compound  symmetry  system  measured  functional  remark  result
Nd$_5$CSe$_4$ (10$\bar{1}$)  C2/m  -  -  r2SCAN  on (10−1), N next to Nd, H to C and Nd  barrier to splitting adsorbed NH3 in r2SCAN 0.58 eV; transition-state energy for splitting NH3 in r2SCAN -0.29 eV
Pd$_3$AuNb$_2$Te$_{12}$  C2/m  -  -  r²SCAN+rVV10  -  calculated band gap 0.0 eV
K$_5$TeSe$_2$  I4/m  -  -  r2SCAN  -  shear modulus 11 GPa; Young's modulus 28 GPa
Mg30SnTe32  P-43m  -  -  r²SCAN+rVV10  -  formation energy -1.0 eV per atom
Ca$_2$ZnO$_3$  Cmc2$_1$  -  -  r2SCAN  -  electrons' distance to the next band at their edge 1.71 eV; holes' least distance to the next band, among the states near their edge 0.03 eV; hole mass in the lightest direction 0.81 mₑ; distance from the holes' edge to the other spin's 0.00 eV; holes' distance to the next band at their edge 0.40 eV
B2O3  R-3  -  B2O3 (P3121): volume 9.05 Å³/atom (diffraction)  optB86b-vdW  -  volume 10 Å³ per atom
Ba$_8$Ti$_4$O$_{15}$(O$_2$)  P1  -  -  r2SCAN  -  hole self-trapping energy 1.17 eV; depth of the self-trapped hole's level 2.46 eV
ThCo2AsN  Cmcm  -  -  r2SCAN  -  volume 14 Å³ per atom
Ca$_7$Si$_2$As$_2$  Fd$\bar{3}$m  -  -  r²SCAN+rVV10  -  density 2.35 g/cm³; energy above competing phases 86 meV/atom; cohesive energy 3.70 eV/atom
LiAgAu$_2$Ti$_2$O$_6$  Ama2  -  -  r2SCAN  -  shear modulus 47 GPa; Young's modulus 127 GPa
Mg4TiTaN6  C2  -  -  r2SCAN  -  calculated band gap 0.0 eV
CuBeGePN4  I-4  -  -  r2SCAN  -  formation energy -0.5 eV per atom
CaNi4O8  R-3m  (0001) surface  -  r²SCAN+U+rVV10  -  surface energy 1.1 J/m²
Ge8Te7Se  R3m  -  -  the study of doping limits (r²SCAN+rVV10, against HSE06's band edges)  -  n-type doping limit below the conduction-band bottom 0.54 eV; p-type doping limit above the valence-band top -0.48 eV
Ba3Zr2O7  I4/mmm  (001) surface  -  the study of adsorption in HSE06+D4 (starting from r²SCAN's structures)  -  adsorption energy of F by HSE06+D4 0.83 eV
RhPd$_2$Au$_3$Be$_4$  Amm2  -  -  r2SCAN  -  density 12.45 g/cm³; energy above competing phases 69 meV/atom; cohesive energy 4.28 eV/atom; states at Fermi level 0.20 per eV per atom
Ta3NbSi2  Fmm2  -  -  r2SCAN  -  bulk modulus 222 GPa
α-tin(II) oxide  P4/nmm  -  density 6.45 g/cm³ (given as specific gravity)  HSE06+D3  -  density 6.81 g/cm³; energy above competing phases 59 meV/atom
ordered ZnIn$_{0.875}$Al$_{0.125}$S$_2$Cl  P2  -  -  HSE06  -  calculated least direct gap 2.90 eV; calculated band gap with spin-orbit coupling 2.88 eV; density 3.58 g/cm³; energy above competing phases 29 meV/atom
tetragonal lithium manganese dioxide  I4$_1$/amd  -  -  r²SCAN+U  -  magnetic moment 0.0 μB per atom
Be$_5$Sb$_2$Te$_4$  Pnma  -  -  r²SCAN+rVV10  -  magnetic moment 0.0 μB per atom
silver(I) tellurate  Fd$\bar{3}$m  -  -  r2SCAN  -  volume 15 Å³ per atom
SrLaIn$_2$As$_3$  P3m1  -  -  r²SCAN+rVV10  -  magnetic moment 0.0 μB per atom
Y$_2$Mn$_3$Al$_9$ (310)  Cmcm  -  -  r2SCAN  -  surface energy 1.6 J/m²
YCdAsSe  P3m1  -  -  r²SCAN+rVV10  -  magnetic moment 0.0 μB per atom
Hf$_7$Ta$_2$C$_4$N$_5$  Fm$\bar{3}$m  -  -  r2SCAN  -  bulk modulus 278 GPa
Lu$_2$CuAl  P4/mmm  -  -  r2SCAN  -  magnetic moment 0.0 μB per atom
Ca7Al4Ge6  C2/m  -  -  r2SCAN  -  density 3.31 g/cm³; energy above competing phases 39 meV/atom; cohesive energy 3.67 eV/atom; states at Fermi level 0.22 per eV per atom
K$_6$MgO$_4$  P6$_3$mc  -  -  r2SCAN  -  formation energy -1.5 eV per atom
Ni$_7$Pd$_2$B$_8$  C2/m  -  -  r2SCAN  -  volume 9 Å³ per atom
Ca$_7$Cu$_{16}$PdO$_{32}$  P2  -  -  r²SCAN+U  -  formation energy -1.4 eV per atom
MoTeO$_6$  R$\bar{3}$  -  -  r2SCAN  -  shear modulus 104 GPa; Young's modulus 216 GPa